First-principles data

formula; symmetry; system; theory; volume per atom [Å^3/atom]; experiment
tetragonal BaCaHf₂O₆; P4/mmm; -; DFT-PBEsol; 14; -
tetragonal HfGeO₄; P-4m2; -; MACE-MPA-0 (machine-learned potential); 11; HfGeO4 (I41/a): volume = 10.34 Å³/atom (diffraction)
TiGe; F-43m; -; DFT (r2SCAN); 25; -
monoclinic SrMn₂O₄; C2/c; uniaxial strain ε = +1% along [100]; PET-OMat-S (machine-learned potential); 13; -
demicheleite-(Cl) (BiSCl); Pnma; biaxial ε∥ = +1.5%, (001) plane; DFT (LDA); 24; unstrained BiSCl (Pnma): volume = 25.79 Å³/atom (diffraction)
δ′-Ti₂N; -; biaxial ε∥ = -3%, (001) plane; DFT (LDA); 12; unstrained Ti2N (I41/amd): volume = 12.58 Å³/atom (diffraction)
Al3InP4; P-43m; -; SevenNet-l3i5 (machine-learned potential); 22; -
trigonal ordered Ge₀.₅Si₀.₅O₂; P321; biaxial ε∥ = -2.4%, (0001) plane; CHGNet 0.3.0 (machine-learned potential); 16; -
orthorhombic Si₂GeO₆; C222; biaxial ε∥ = +2%, (001) plane; rigid-ion Morse (force field); 15; -
trigonal Ga₃AlP₃Sb; P3m1; biaxial ε∥ = -1.5%, (10-10) plane; PET-OMAD-S+D3(BJ) (machine-learned potential); 21; -
trigonal Ga₃PAs₂; P3m1; -; DFT-PBEsol; 22; -
monoclinic ordered Sn₀.₆₂₅Ge₀.₃₇₅O; Cm; external pressure of 1 GPa; r²SCAN+rVV10; 16; -
monoclinic ScAu₂FeO₄; C2/m; biaxial ε∥ = -1%, (001) plane; SevenNet-0 (machine-learned potential); 13; -
SnPbCd2Zn4Te8; Pm; -1.2% biaxial strain in the (010) plane; PET-MAD-S 1.6 (machine-learned potential); 32; -
orthorhombic Sc₃CoGeSi; Pnma; -; DFT-PBE; 18; -
hexagonal ordered Mg₀.₅Zn₀.₅; P-6m2; -; DFT (LDA); 17; -
delta-Ni₂Si; -; -; DFT-PBEsol; 11; volume = 10.92 Å³/atom (diffraction)
trigonal HfTaAlC; P-3m1; uniaxial strain ε = -1.2% along [0001]; PET-MAD-S 1.6 (machine-learned potential); 15; -
rhombohedral Zn₂GaIn₃O₈; R-3m; -; DFT-PBEsol; 12; -
hexagonal Er₂Fe₆Co₆P₇; P-6; -; DFT-PBE; 12; -
calcite-type ZnCO₃; -; biaxial ε∥ = +1.6%, (0001) plane; DFT (r2SCAN); 9; unstrained ZnCO3 (R-3c): volume = 9.39 Å³/atom (diffraction)
orthorhombic ordered Ta₀.₅Nb₀.₅N; Pmm2; biaxial ε∥ = -1.2%, (100) plane; PET-MAD-S 1.6 (machine-learned potential); 11; -
cubic ordered Sn₀.₆₂₅Si₀.₃₇₅; P-43m; -; RPBE; 31; -
monoclinic LaScNb₂O₈; C2; -; MACE-MPA-0+D3(BJ) (machine-learned potential); 13; -